Computed values

Task: estimate the r2SCAN+D3(BJ)-ATM result for C13H10N4O5 (C2) (at 2 GPa).
Answer: calculated lowest direct bandgap 1.970 eV

Task: estimate the HSE06 result for titanite-type CaSi2O5.
Answer: volume 10.1 Å³ per atom
As measured, it has a volume of 10.00 Å³/atom (diffraction).

Task: estimate the vdW-DF-C09 result for GeBr2 (P-3m1).
Answer: volume 28.4 Å³ per atom
Measurements on GeBr2 (P21/c) find a volume of 30.49 Å³/atom (diffraction).

Q: What does HSE06 give for PbHfO3 (Ima2) (+4.5% shear strain between [001] and [010])?
A: The calculated lowest direct bandgap is 3.496 eV, the hole effective mass m_h* harmonically averaged over directions is 1.296 m_0, the strain energy is 4.549 meV/atom and the tangential stress is 2.115 GPa.
Experimentally, unstrained PbHfO3 (perovskite, Pbam) has a band gap of 3.4 eV (optical measurement).

Task: estimate the r2SCAN+D3(BJ) result for PtNO2F6 (Cmmm) (-1.6% uniaxial strain along [010]).
Answer: volume 12.4 Å³ per atom

Q: What does PBEsol give for Ga2Al3AsSb4 (Cm) (-2% uniaxial strain along [010])?
A: The volume is 27.4 Å³ per atom.

Task: estimate the PBE0 result for Ga4Al4P5As3 (Pmm2).
Answer: optical absorption threshold at 10 per micron 3.954 eV, spectral reflectance at 589 nm 24.08 %, n at 589 nm 2.927, absorption index k at 589 nm 0.000, n at 193 nm 2.361 and absorption index k at 193 nm 3.196

Q: What does TPSS give for Mg4Pd2GaAl (P-6) (remark: doubtful: it includes the strain energy of another functional's geometry)?
A: The E_form is -0.46 eV/atom.

Task: estimate the r2SCAN-L result for Cs3ClBr2 (P-3m1).
Answer: E_form -2.08 eV/atom

Task: estimate the HSE06 result for LuBiC3N6 (R3) (+1% biaxial strain in the (0001) plane).
Answer: out-of-plane strain ε_⊥ for the (0001) orientation -0.637 %

Task: estimate the HSE06 result for Cu3In (Fm-3m).
Answer: volume 14.3 Å³ per atom

Q: What does mBJ give for Mg2Cd2ZnTe5 (Imm2)?
A: The m_e* is 0.19 m_0.